DFT results

At the r2SCAN+rVV10 level, ZrAl4C4 (P-3m1) shows a mass per unit volume of 3.88 g/cc, an E_compound − E_competing phases of 20 meV atom⁻¹, a cohesion energy of 6.16 eV/atom and a density of states at the Fermi energy of 0.08 per eV per atom.
According to PET-OMAD, anharmonic (SCPH), static frequency at 300 K (on a structure that the potential relaxed and DFT didn't), rubidium germanium iodide (R-3c) (temperature: 300) has a lowest static optical phonon frequency at Γ (SCPH, ML potential, 300 K) of -12 cm⁻¹.
At the PBEsol with the coupling to phonons level, HfTe (P4/nmm) shows an electronic heat capacity coefficient γ_el of 4.74 mJ/(mol K²).
At the Boltzmann equation in PET-MAD, on a structure that the potential relaxed and DFT didn't level, TlCuSe (Pnma) (temperature: 300) shows an average lattice thermal conductivity at 300 K from the Boltzmann transport equation with a machine-learned potential of 0.66 W/mK, a highest principal lattice thermal conductivity at 300 K from the Peierls–Boltzmann equation with a machine-learned force field of 0.83 W/mK, a LTC in the most thermally resistive direction at 300 K from the phonon Boltzmann equation with MLIP force constants of 0.41 W/mK, a ratio of largest to smallest principal lattice thermal conductivity at 300 K from the phonon Boltzmann equation with a machine-learnt potential of 2.02, a Tr(κ_L)/3 of the isotope-pure crystal at 300 K from the phonon Boltzmann equation with an ML interatomic potential of 0.67 W/mK and an average fractional linewidth Γ/ω at T = 300 K from the phonon BTE with an ML potential of 6.4 %. In the lab, TlCuSe (P4/nmm) shows a thermal conductivity of 0.44 W/(m K) (polycrystal, 295 K, laser flash with Dulong-Petit heat capacity).
According to r²SCAN, ZnAl (P4/mmm) has a mass per unit volume of 5.01 g/cc, an E_compound − E_competing phases of 45 meV atom⁻¹, a cohesion energy of 2.49 eV/atom and a density of states at the Fermi energy of 0.30 per eV per atom.
According to r2SCAN+rVV10, Lu2Ir2Al (Immm) has an atomic volume of 18.9 A^3/atom.
At the r²SCAN level, NaAlSeS (C2/c) shows an E_f of -1.31 eV/atom.
According to r²SCAN, AcRhF6 (R-3) has an E_f of -3.19 eV/atom.
According to r²SCAN, NaAgO (I4/mmm) has an E_f of -0.90 eV/atom.
At the r2SCAN+rVV10, from the Fermi surface level, Ba3Pt2Bi2I (R-3m) shows a mean plasma frequency of 2.49 eV.
According to r²SCAN, CsPb2Ta3O10 (P4/mmm) has a magnetic moment per atom of 0.00 μB/atom.
According to HSE06, LuThO3I (P4/nmm) has a calculated bandgap of 4.30 eV.